{"compound": "Ru3Co2Ni", "space_group": "Cmmm", "method": "PET-OMat-S (machine-learned potential)", "shear modulus (Hill average) [GPa]": 124.6, "Young's modulus (Hill average) [GPa]": 317.5}
{"compound": "LaCrGe3", "space_group": "P63/mmc", "system": "-2% biaxial strain in the (0001) plane", "method": "GGA-PBEsol", "net moment [μB per atom]": 0.24, "lab value": "unstrained LaCrGe3 (hexagonal, P63/mmc): saturation moment per atom = 0.25 μB"}
{"compound": "B1 zinc monoxide", "method": "LDA (VWN)", "remark": "doubtful: it includes the strain energy of another functional's geometry", "energy relative to the wurtzite structure [meV/atom]": 106.6}
{"compound": "InGa3Se2S2", "space_group": "P3m1, #156", "system": "at 1.5 GPa", "method": "GW (G0W0@PBE)", "computed smallest direct gap [eV]": 1.880}
{"compound": "Hg5S2Se2Te", "space_group": "I-4m2, #119", "method": "Stillinger-Weber (force field)", "bulk modulus [GPa]": 54}
{"compound": "eta carbide (Fe2C)", "system": "+3% biaxial strain in the (100) plane", "method": "r²SCAN", "density of states within about 0.2 eV of the Fermi level [states/eV per atom]": 0.555, "spin polarisation near the Fermi level [%]": -69.19, "largest spin moment on one atom [μB]": 2.054}
{"compound": "CsTlP2S6", "space_group": "Imm2, #44", "method": "GGA-PBE", "computed smallest direct gap [eV]": 1.712}
{"compound": "NbMoRu6", "space_group": "P-6m2, #187", "method": "MACE-MPA-0 (machine-learned potential)", "shear modulus (Hill average) [GPa]": 127.8, "Young's modulus (Hill average) [GPa]": 334.0, "elastic constant C11 [GPa]": 455.0, "elastic constant C12 [GPa]": 193.9, "elastic constant C13 [GPa]": 194.1, "elastic constant C33 [GPa]": 529.8}
{"compound": "InN (indium mononitride)", "space_group": "F-43m, #216", "system": "+3% uniaxial strain along [110], other dimensions held", "method": "GGA-PBEsol", "energy relative to the unstrained cell [meV/atom]": 9.083, "uniaxial stress, positive in tension [GPa]": 6.371}
{"compound": "RbAgS", "space_group": "P4/nmm, #129", "method": "PBEsol+D3(BJ)", "hole mass (harmonic mean over directions) [m_e]": 0.783, "shear modulus (Hill average) [GPa]": 17.63, "Young's modulus (Hill average) [GPa]": 46.34, "elastic constant C11 [GPa]": 71.14, "elastic constant C12 [GPa]": 20.05}
{"compound": "BaSnO2", "space_group": "P4mm, #99", "method": "rev-vdW-DF2", "energy of formation [eV per atom]": -2.12}
{"compound": "InGa3Al2N6", "space_group": "Cm, #8", "system": "+2% biaxial strain in the (001) plane", "method": "GGA-PBEsol", "volume [Å³ per atom]": 12.0}
{"compound": "ZrMo2O8 (zirconium(IV) molybdate)", "space_group": "C2/c, #15", "system": "-2% uniaxial strain along [100]", "method": "GGA-PBE", "energy relative to the unstrained cell [meV/atom]": 1.287, "uniaxial stress, positive in tension [GPa]": -1.523}
{"compound": "spinel zinc aluminum selenide", "method": "HSE06@PBE", "computed smallest direct gap [eV]": 2.364, "lab value": "ZnAl2Se4 (I-4): band gap = 3.68 eV (single crystal, 10 K, direct, from A exciton series limit, E||c, excitonic reflection spectra)"}
{"compound": "La3LuO6", "space_group": "P3m1, #156", "method": "GGA-PBE", "energy of formation [eV per atom]": -3.45}
{"compound": "Pb7SSe3Te3", "space_group": "Cm", "method": "PET-OMAD-S (machine-learned potential)", "volume [Å³ per atom]": 30.2}
{"compound": "B2NP", "space_group": "P-6m2, #187", "method": "RPBE", "remark": "doubtful: it includes the strain energy of another functional's geometry", "energy of formation [eV per atom]": 0.17}
{"compound": "Ti2InC MAX phase", "method": "GGA-PBE", "volume [Å³ per atom]": 15.3}
{"compound": "AuCu2Sn", "space_group": "Pmmn", "method": "GGA-PBEsol", "density [g/cm³]": 11.93, "mean distance to the nearest neighbour [Å]": 2.693, "lattice constant a [Å]": 4.385, "lattice constant b [Å]": 5.793, "lattice constant c [Å]": 4.853, "mean distance from the Au site to its 12 nearest neighbours [Å]": 2.806}
{"compound": "Ga3AlSe6", "space_group": "Cm, #8", "method": "SevenNet-0 (machine-learned potential)", "remark": "doubtful: it relaxed to a cell whose proportions differ from the given one's by over 8%", "bulk modulus [GPa]": 17}
{"compound": "C11b Cr2Al", "space_group": "I4/mmm", "method": "GGA-PBEsol", "computed band gap [eV]": 0.00}
{"compound": "Ge8SSe7", "space_group": "Pm, #6", "method": "HSE06@PBE", "computed band gap [eV]": 1.16}
{"compound": "sphalerite-type cadmium(II) selenide", "method": "PBEsol+D3(BJ)", "volume [Å³ per atom]": 27.0, "lab value": "CdSe (P63mc): volume = 28.05 Å³/atom (diffraction)"}
{"compound": "Y2FeAlO6", "space_group": "Fm-3m, #225", "system": "at 5 GPa", "method": "SevenNet-l3i5 (machine-learned potential)", "volume [Å³ per atom]": 10.6}
{"compound": "MnZn3", "space_group": "Pm-3m, #221", "method": "SevenNet-0 (machine-learned potential)", "remark": "not the ground state", "volume [Å³ per atom]": 13.8, "lab value": "volume = 14.38 Å³/atom (diffraction)"}
{"compound": "Co2NiSi6", "space_group": "I4/mmm, #139", "system": "+2% uniaxial strain along [100]", "method": "DFT-LDA", "volume [Å³ per atom]": 12.4}
{"compound": "HgMnTe2", "space_group": "P-4m2, #115", "system": "-1.5% biaxial strain in the (001) plane", "method": "MACE-MPA-0 (machine-learned potential)", "volume [Å³ per atom]": 34.4}
{"compound": "InGaSSe", "space_group": "P3m1, #156", "system": "+3.6% biaxial strain in the (0001) plane, other dimensions held", "method": "PBE+D3(BJ)", "lowest optical phonon at the zone centre (negative if imaginary) [cm⁻¹]": 17.99}
{"compound": "wurtzite cadmium(II) telluride", "method": "PBE+D3", "volume [Å³ per atom]": 35.1, "lab value": "CdTe (F-43m): volume = 34.01 Å³/atom (diffraction)"}
{"compound": "BaMn2As2", "space_group": "I4/mmm", "system": "-0.5% biaxial strain in the (001) plane", "method": "GGA-PBEsol", "strain normal to the (001) plane [%]": 0.490}
{"compound": "InBr3", "system": "sheet", "method": "WC", "computed smallest direct gap [eV]": 3.023}
{"compound": "NaBaTiBiO6", "space_group": "F-43m, #216", "system": "+2% uniaxial strain along [001]", "method": "GGA-PBE", "density [g/cm³]": 6.151, "mean distance to the nearest neighbour [Å]": 2.176, "shortest distance from O to its first shell of neighbours [Å]": 1.965, "longest distance from O to its first shell of neighbours [Å]": 2.141, "mean transverse strain [%]": -0.416}